Simulation summary

We ran DFT (PBEsol) on Ga4NP3 [P3m1] (+1% uniaxial strain along [1-100]) and found that its volume per atom is 18 A^3/atom.
We ran r2SCAN+rVV10 on Cr4AgZnO8 [F-43m] and found that its volume per atom is 11 A^3/atom.
When Mg14Si5O24 [Pbam] (+2% biaxial strain in the (001) plane) is calculated with AM05, the volume per atom is 10 A^3/atom. When unstrained Mg14Si5O24 (Pbam) is measured, the volume is 9.72 Å³/atom (diffraction).
We ran DFT (PBEsol) on NiAs-type niobium monosulfide (-1.5% uniaxial deformation along [1-100]) and found that its volume per atom is 15 A^3/atom. Experimentally, unstrained NbS (P63/mmc) has a volume of 15.42 Å³/atom (diffraction).
When In2Al3N5 [C2/m] is calculated with r2SCAN meta-GGA, the volume per atom is 10 A^3/atom.
We ran r2SCAN+D3(BJ) on CdI2-type YbI2 [P-3m1] and found that its volume per atom is 39 A^3/atom.
When PdCoNi2B4 [Pm] is calculated with DFT-LDA, the volume per atom is 8 A^3/atom.
We ran DFT (PBEsol) on Cs2RbCrF6 [Fm-3m] and found that its volume per atom is 19 A^3/atom.
When L12 Pt3Sn [Pm-3m] (+2% uniaxial strain along [111]) is calculated with DFT (PBEsol), the volume per atom is 16 A^3/atom. Experiment gives unstrained Pt3Sn (Pm-3m) a volume of 16.00 Å³/atom (diffraction).
We ran DFT (PBEsol) on Y4As3P [Pm-3m] (remark: doubtful) and found that its volume per atom is 23 A^3/atom.
When BaLi2GeSSe3 [P1] is calculated with DFT (PBEsol) (remark: doubtful: it relaxed to a cell whose proportions differ from the given one's by over 8%), the volume per atom is 24 A^3/atom.
When Pt7Cu [Fm-3m] is calculated with r2SCAN meta-GGA, the volume per atom is 15 A^3/atom. In the lab, Pt7Cu (Fm-3m) shows a volume of 14.77 Å³/atom (diffraction).
We ran PET-OMat-S (machine-learned potential) on Hf3SnSi [Cmmm] and found that its volume per atom is 20 A^3/atom.
When ScAlSi2 [P-3m1] is calculated with HSE06 hybrid DFT, the volume per atom is 18 A^3/atom.
We ran PET-MAD-S 1.6 (machine-learned potential) on Al4NAs3 [Amm2] (6 GPa) and found that its volume per atom is 18 A^3/atom.
We ran r2SCAN meta-GGA on Fe2RhCo2NiGa2 [P-4m2] and found that its volume per atom is 12 A^3/atom.
When Cd7ZnSeTe7 [R3m] is calculated with Stillinger-Weber (force field), the volume per atom is 32 A^3/atom.
When beta-yttrium disilicate (3 GPa) is calculated with vdW-DF-cx, the volume per atom is 13 A^3/atom. In the lab, Y2Si2O7 (C2/m) at ambient pressure shows a volume of 12.92 Å³/atom (280 K, diffraction).
We ran PET-OMat-S (machine-learned potential) on Ru2Ni2Cu2AlGa [P4mm] and found that its volume per atom is 13 A^3/atom.
When InPS2 [R-3m] is calculated with OFR2, the volume per atom is 22 A^3/atom.
When BaYCu2Ga2 [P-3m1] is calculated with r2SCAN meta-GGA, the volume per atom is 23 A^3/atom.
When Pt3Ir2Co5 [P3m1] ((0001) in-plane biaxial strain of +0.75%) is calculated with PET-OMat-S (machine-learned potential), the volume per atom is 13 A^3/atom.
We ran r2SCAN+rVV10 on Ti3Ni2Al [P4/mmm] and found that its volume per atom is 14 A^3/atom.
When WCrNi [Imma] ((010) in-plane biaxial strain of +1%) is calculated with DFT (PBEsol), the volume per atom is 12 A^3/atom.